Calculated properties

Calculations on Ti2W (No. 65) (at the lattice parameters of Hf2W) with r2SCAN meta-GGA yield a density of electronic states g(E) within roughly 0.2 eV on either side of the Fermi level of 1.863 states/eV per atom.
Calculations on La3TiAl2O9 (No. 123) with MACE-MPA-0 (machine-learned potential) yield a frequency of the lowest Γ-point optical mode (negative values denote imaginary frequencies) of 62.18 1/cm.
Calculations on Ta5N6 (No. 193) with DFT (PBE) yield a lattice parameter a of 5.218 angstrom, a cell parameter along the c axis of 10.45 angstrom, a density ρ of 13.33 g/cm3, an average distance from each atom to its closest neighbor of 2.155 angstrom, a shortest center-to-vertex distance in the Ta coordination polyhedron of 2.142 angstrom and a maximum first-shell Ta–neighbour separation r_max of 2.206 angstrom. In experiments on Ta5N6 (P63/mcm), a = 5.213, c = 10.426 Å (hexagonal).
With HSE06@PBE, we obtain for HAlO2 (No. 31) a calculated band gap of 7.5 eV.
With PBE+D3(BJ), we obtain for S (No. 154) (-3% [1-100] uniaxial strain) a frequency of the lowest Γ-point optical mode (negative values denote imaginary frequencies) of 137.9 1/cm.
With r2SCAN meta-GGA, we obtain for CaPbTi2O6 (No. 99) an orientationally averaged effective hole mass (harmonic average) of 0.543 mₑ.
Calculations on Au4In3Sn (Pmm2) with DFT (PBE) yield a volume per atom of 22 Å³/atom.
With DFT (PBEsol), we obtain for Sc2InAlN4 (P2/m) a ΘD (elastic) of 724.5 K.
With DFT (PBEsol), we obtain for LaBiAl2O6 (No. 155) (+2% isotropic strain within the (0001) plane) a strain energy per atom of 10.95 meV per atom and a mean biaxial stress (tension positive) of 8.107 GPa.
With DFT (PBEsol), we obtain for BaB2S4 (No. 9) (+2.4% biaxial strain in (100), no Poisson relaxation) a conduction-band effective mass of 1.10 mₑ.
With DFT (PBEsol), we obtain for GeSi3O8 (No. 71) (-4.5% [010] uniaxial strain, lateral dimensions fixed) (remark: doubtful) a strain energy per atom of 34.99 meV per atom.
With rev-vdW-DF2, we obtain for HfZrO4 (No. 115) a frequency of the lowest Γ-point optical mode (negative values denote imaginary frequencies) of 106.6 1/cm.
Calculations on SrCaRu2O6 (Imm2) (-1% uniaxial strain along [100]) with WC yield a density of electronic states g(E) within roughly 0.2 eV on either side of the Fermi level of 0.519 states/eV per atom, a near-EF spin polarization of -29.31 % and a maximum spin magnetic moment on a single atom of 1.212 Bohr magnetons.
With rev-vdW-DF2, we obtain for AlSb a bulk elastic modulus of 49 GPa. As measured, it has a bulk modulus of 59.3 GPa (sphalerite, 300 K, from elastic constants, ultrasonic wave propagation).
Calculations on InS (Fm-3m) with r2SCAN meta-GGA (remark: without LO-TO splitting) yield a maximum zone-center phonon frequency (no LO-TO splitting) of 124 1/cm. Measurements on InS (Pnnm) find a highest zone-centre phonon of 317.6 cm⁻¹ (single crystal, 300 K, Raman scattering).
Calculations on CrSe (No. 194) with WC (remark: not the ground state) yield a net magnetization of 1.6 μ_B/atom.
With r2SCAN+D3(BJ), we obtain for NbW2MoS8 (No. 25) (+3% isotropic strain within the (010) plane) a volume per atom of 19 Å³/atom.
Calculations on La2CdMoO6 (No. 148) (-3% isotropic strain within the (0001) plane) with DFT (PBE) yield a calculated band gap of 0.0 eV.
With mBJ, we obtain for Li2TaNbO6 (No. 146) (-0.8% isotropic strain within the (0001) plane) (remark: doubtful) a conduction-band effective mass of 2.08 mₑ.
With PET-OMat-S (machine-learned potential), we obtain for SrVBi2 (I4/mmm) an enthalpy of formation of -0.2 eV/atom.
Calculations on CsCl-type RuSi with DFT (PBE) yield a ΔE (vs. P213 phase) of 8.17 meV per atom.
Calculations on LaAlO3 (No. 140) with PET-MAD-S 1.6+D3(BJ) (machine-learned potential) yield a volume per atom of 11 Å³/atom. Experiment gives LaAlO3 (Pm-3m) a volume of 11.11 Å³/atom (diffraction).
Calculations on WMo5 (P2/m) (-1.5% uniaxial strain along [100], other dimensions held) with DFT (PBEsol) (remark: doubtful) yield a strain energy per atom of 5.131 meV per atom.
With HSE06 hybrid DFT, we obtain for Li4RuIrO6 (No. 5) (+2.4% isotropic strain within the (010) plane) a calculated band gap of 0.9 eV.